Simulation summary

Crystal; Space group; Case; experimental value; Functional; Remark; Result
Mg2HgIn2Ga; Pm; -; -; DFT (PBEsol); -; mean bond length between the Ga site and its 12 nearest neighbours 3.163 angstrom
tetragonal zirconium dihydride; -; -; volume = 9.25 Å³/atom (diffraction); DFT (PBEsol); -; average volume per atom 8.9 Å³/atom
ordered Hf0.5Zr0.5O2; C2/m; -; -; DFT-LDA; doubtful: it includes the strain energy of another functional's geometry; formation enthalpy -3.81 eV per atom
Fe4PtPdNi2; Pmm2; -; -; DFT (PBEsol); -; longest center-to-vertex distance in the Ni coordination polyhedron 2.594 angstrom
BaAl2SnO6; R32; -; -; AM05; -; calculated lowest direct band-gap energy E_dir 0.298 eV
Cs2ThF6; P-62m; -; -; DFT (r2SCAN); -; bulk modulus B 45 GPa
YScInN3; Imm2; -; -; DFT (PBEsol); -; "crystal density 6.324 g cm⁻³; average nearest-neighbor distance 2.286 angstrom; cell length a 3.310 angstrom; b-axis lattice constant 4.695 angstrom; cell length c 9.824 angstrom; mean bond length between the In site and its 6 nearest neighbours 2.361 angstrom"
Sr2AlTaO6; P4/mmm; +1.5% biaxial strain in the (110) plane; -; DFT (PBEsol); -; "E(ε) − E(0) 5.454 meV/atom; average in-plane stress (tensile positive) 5.001 GPa"
PbTiN2; R-3m; at 6 GPa; -; DFT-LDA; -; DOS within ~0.2 eV of E_F 0.128 states/eV per atom
InGa2Sb3; P6_3mc; -; -; PET-OMat-S (machine-learned potential); without LO-TO splitting; highest phonon wavenumber at q = 0 (without LO–TO splitting) 203 cm-1
GaAl3AsSb3; Cm; +2% biaxial strain in the (100) plane, other dimensions held; -; PBE+D3(BJ); doubtful: the gap is so narrow that the bands may be inverted; orientationally averaged effective hole mass (harmonic average) 0.095 m_e
W5Mo2; I4/mmm; -1.2% biaxial strain in the (001) plane; -; DFT (PBE); -; out-of-plane strain ε_⊥ for the (001) orientation 0.950 %
ZrW2MoN4; P2/m; +1.6% uniaxial strain along [100], other dimensions held; -; DFT (PBEsol); -; calculated energy band gap 0.00 eV
ScGa2AlO6; R3; -; -; MACE-MPA-0+D3(BJ) (machine-learned potential); -; bulk modulus B 194 GPa
Al5P2As2Sb; R3m; -; -; SevenNet-0 (machine-learned potential); -; "Voigt–Reuss–Hill shear modulus 31.40 GPa; polycrystalline Young's modulus (Hill) 82.04 GPa; elastic stiffness coefficient c11 116.7 GPa; elastic stiffness coefficient c12 48.87 GPa; elastic stiffness coefficient c13 43.85 GPa; elastic stiffness coefficient c33 129.5 GPa"
Ag3Cu9Sn4; Pm; +4.5% uniaxial strain along [001]; -; PBE+D3(BJ); -; calculated energy band gap 0.00 eV